{"compound": "ZrSSe", "space_group": "#156", "system": "+2% biaxial strain in the (0001) plane", "expt.": "unstrained ZrSSe (alloy, P-3m1): band gap = 1.32 eV (optical absorption)", "method": "rev-vdW-DF2", "calculated energy gap [eV]": 0.64}